When trigonal GaBNP in No. 156 is calculated with GGA-PBE, the compression modulus is 156 GPa. We ran PET-OMAD-S (machine-learned potential) on hexagonal hafnium titanium nitride HfTiN2 in No. 187 and found that its compression modulus is 243 GPa. When B2 AuZn in Pm-3m is calculated with r²SCAN, the compression modulus is 136 GPa. Measurements on AuZn (Pm-3m) find a bulk modulus of 131.5 GPa (single crystal, from measured elastic constants). We ran GGA-PBE on rhombohedral SnCSi6 in No. 160 and found that its compression modulus is 92 GPa. We ran MACE-MPA-0 (machine-learned potential) on CaLaNi2O6 in Fm-3m and found that its compression modulus is 133 GPa. We ran SevenNet-l3i5 (machine-learned potential) on monoclinic GaAl2BAs4 in No. 8 and found that its compression modulus is 65 GPa. When monoclinic In3GaSbAs3 in No. 6 is calculated with GGA-PBE, the compression modulus is 46 GPa. We ran MACE-MPA-0 (machine-learned potential) on tetragonal sodium nickel oxide Na2NiO2 in No. 139 (remark: doubtful: it relaxed to a cell whose proportions differ from the given one's by over 8%) and found that its compression modulus is 34 GPa. When orthorhombic niobium titanium oxide NbTi3O8 in No. 21 is calculated with SevenNet-0 (machine-learned potential), the compression modulus is 157 GPa. We ran GGA-PBEsol on CsCl-type CsI in No. 221 and found that its compression modulus is 13 GPa. As measured, it has a bulk modulus of 12.47 GPa (CsCl structure, Murnaghan fit to 45 kbar, piston displacement compression). We ran PET-OMat-S (machine-learned potential) on ZnSe in P63mc (on the lattice of ZnS) and found that its compression modulus is 110 GPa. When unstrained ZnSe (F-43m) is measured, the bulk modulus is 62.5 GPa. We ran GFN1-xTB (tight binding) on Si3C in P-4m2 and found that its compression modulus is 129 GPa. We ran GGA-PBE on tetragonal Na6O2BrI in No. 123 and found that its compression modulus is 30 GPa. We ran LDA on rhombohedral bismuth antimonide BiSb in No. 160 and found that its compression modulus is 42 GPa. We ran PET-OMat-S (machine-learned potential) on PdNi3Si4 in Pm and found that its compression modulus is 158 GPa. When trigonal magnesium cobalt oxide MgCo3O4 in No. 156 is calculated with PET-OMat-S (machine-learned potential), the compression modulus is 129 GPa.